Q: What does PBEsol give for YCd2 in P6/mmm?
A: The average volume per atom is 23.3 Å3/atom.
Experimentally, YCd2 (P-3m1) has a volume of 24.09 Å³/atom (diffraction).